Calculated properties

Task: estimate the DFT-PBEsol result for a (112̄0) slab of CoCuSi₄ (R3̄m) (7.8 Å film).
Answer: work function 4.59 eV

Task: estimate the PET-OMat-S+D3(BJ) (machine-learned potential) result for Al₂GaAs₃ (Cc).
Answer: G_VRH 39.71 GPa, E_VRH 100.4 GPa, Γ-point frequency of the computational cell's topmost phonon branch 361.4 cm⁻¹, ν_VRH 0.264, empirical-model Hv 5.997 GPa and longitudinal sound velocity v_l (polycrystalline) 5.417 km/s

Q: What does DFT-PBEsol give for a neutral Ti vacancy in TiSiC2 (R3m) (28-atom cell) (remark: doubtful)?
A: The net spin magnetic moment per cell is 2 μ_B.

Task: estimate the DFT-PBE result for BaPtP (P2₁3).
Answer: electronic density of states near the Fermi level (within about 0.4 eV) 0.408 states/eV per atom

Q: What does revTPSS give for a (010) slab of alpha-HGaO₂ (6.0 Å film)?
A: The valence band maximum below the vacuum level is 7.38 eV.

Q: What does MEAM (force field) give for a (110) slab of Pd (16.4 Å film)?
A: The surface formation energy is 1.73 J/m^2.
Experiment gives Pd (fcc, Fm-3m) a mean surface energy of 2.1 J/m².

Task: estimate the PBE+D3(BJ) result for SbI₃Cl₈ (P1̄).
Answer: unit-cell edge length a 7.082 Å, b-axis length 7.108 Å, lattice constant c 7.679 Å, calculated density 3.437 g/cc, ⟨d_NN⟩ 2.450 Å and mean nearest-neighbor distance d_NN(Cl) 2.414 Å
In the lab, it shows a = 7.09 Å (single crystal, single-crystal X-ray diffraction, on the paper's own axes).

Task: estimate the PET-OMat-S (machine-learned potential) result for a W-on-Ta substitution in TiNb₂TaC₄ (P2/m) (1 in 4).
Answer: substitutional energy 1.60 eV

Task: estimate the rigid-ion Morse (force field) result for Sr₂TiSnO₆ (P4/mmm).
Answer: mean atomic volume 12.8 Å3/atom

Q: What does DFT (r2SCAN) give for δ′-Ti2N (I41/amd)?
A: The ΔE_f is -1.45 eV per atom.
Experimentally, Ti2N (P42/mnm) has a formation enthalpy of -397.4 kJ/mol (handbook value quoted as experimental).

Task: estimate the DFT-PBEsol result for a neutral Al vacancy (next to 12 Al) in TiAl3 (C2/m) (24-atom cell).
Answer: electronic density of states near the Fermi level (within about 0.4 eV) 0.633 states/eV per atom

Q: What does DFT (r2SCAN) give for a (111) slab of cubic CdF₂ (12.7 Å film)?
A: The EA is 4.66 eV.
Experiment gives CdF2 (fluorite, Fm-3m) an electron affinity of 4 eV (single crystal, photoemission yield).

Q: What does DFT-PBE give for a (100) slab of Ca₂CuO₂Cl₂ (I4/mmm) (7.7 Å film) (remark: doubtful: it includes the strain energy of another functional's geometry)?
A: The surface formation energy is 0.70 J/m^2.

Q: What does SevenNet-l3i5 (machine-learned potential) give for a neutral Zr vacancy defect in ZrTa₂C₃ (P3̄m1) (24-atom cell, from the pure elements)?
A: The ΔE_f is 5.49 eV.

Q: What does DFT-PBE give for AlB3Sb4 (P-43m)?
A: The calculated density is 5.351 g/cc, the ⟨d_NN⟩ is 2.375 Å, the unit-cell edge length a is 5.535 Å, the average distance between B and its 4 nearest neighbours is 2.351 Å and the average distance between Al and its 4 nearest neighbours is 2.547 Å.

Task: estimate the TASK result for coloradoite (HgTe).
Answer: theoretical band gap 0.00 eV
As measured, it has a band gap of 0.0 eV (300 K).

Q: What does PW91 give for a (110) film of Sc2PtZn (about 9 Å thick)?
A: The work function is 3.66 eV.

Task: estimate the SevenNet-l3i5+D3(BJ) (machine-learned potential) result for CdHg3Te4 (P-43m).
Answer: ΔE_f -0.17 eV per atom

Q: What does PET-MAD-S 1.6 (machine-learned potential) give for Cr₂CO (P6̄m2)?
A: The G_VRH is 173.2 GPa, the E_VRH is 433.1 GPa, the C11 is 443.8 GPa, the C12 is 167.4 GPa, the C13 is 194.8 GPa and the C33 is 649.2 GPa.

Q: What does optB86b-vdW give for a sheet of beta-InSe (P63/mmc) (1 layer)?
A: The EA is 4.54 eV.
In experiments on InSe (layered, R3m), the electron affinity is 4.45 eV (few layers).

Task: estimate the DFT-PBEsol result for a (112̄0) slab of layered LiMoO₂ (R3̄m) (8.3 Å film).
Answer: electronic density of states near the Fermi level (within about 0.2 eV) 0.322 states/eV per atom

Task: estimate the DFT-PBE result for a (110) slab of orthorhombic CrVO₄ (Cmcm) (9.3 Å film).
Answer: largest atomic spin magnetic moment 1.938 μ_B

Q: What does PET-OMat-S (machine-learned potential) give for a neutral N vacancy defect (site 3 of 6) in W₃Mo₅N₈ (Cm) (32-atom cell, from the pure elements)?
A: The ΔE_f is 1.96 eV.

Task: estimate the DFT-PBE result for an atomically thin sheet of Si₂Ge₂H (with F for the outermost H).
Answer: valence band maximum below the vacuum level 6.73 eV

Q: What does vdW-DF-cx give for neutral interstitial Te in BiSb₃Se₃Te₃ (Cm) (30-atom cell, from the pure elements) (remark: doubtful: it includes the strain energy of another functional's geometry)?
A: The ΔE_f is 1.99 eV.

Q: What does LAK give for a Se-on-Sb substitution in Ga₄Sb₃P (P4̄3m) (8.33% Se)?
A: The electronic density of states near the Fermi level (within about 0.4 eV) is 0.171 states/eV per atom.

Task: estimate the PBE+D3(BJ) result for a sheet of Mg4I5Br3 (Cm) (1 layer).
Answer: valence band maximum below the vacuum level 6.39 eV

Q: What does HSE06@PBE give for a neutral Te-on-Se antisite (site 1 of 2) in In3GaTe2Se2 (P3m1) (32-atom cell)?
A: The theoretical largest E_g near the Fermi energy is 0.703 eV and the theoretical highest occupied to lowest unoccupied eigenvalue gap is 0.703 eV.

Task: estimate the r2SCAN+rVV10 result for a (111) slab of CuAl₃ (Pm3̄m) (9.0 Å film).
Answer: electronic density of states near the Fermi level (within about 0.2 eV) 0.353 states/eV per atom

Q: What does DFT (r2SCAN) give for a (001) slab of GeSiO₄ (P2₁/c) (9.4 Å film)?
A: The EA is 4.30 eV.

Q: What does CHGNet 0.3.0 (machine-learned potential) give for a (100) slab of Co₂GeSi (P2₁) (13.6 Å film)?
A: The surface formation energy is 0.74 J/m^2.

Task: estimate the DFT-PBE result for a Se-on-Te substitution (next to 2 Pt and 1 Zr) in ZrPtS₂Te₂ (Pm) (1 in 8).
Answer: electronic density of states near the Fermi level (within about 0.4 eV) 0.234 states/eV per atom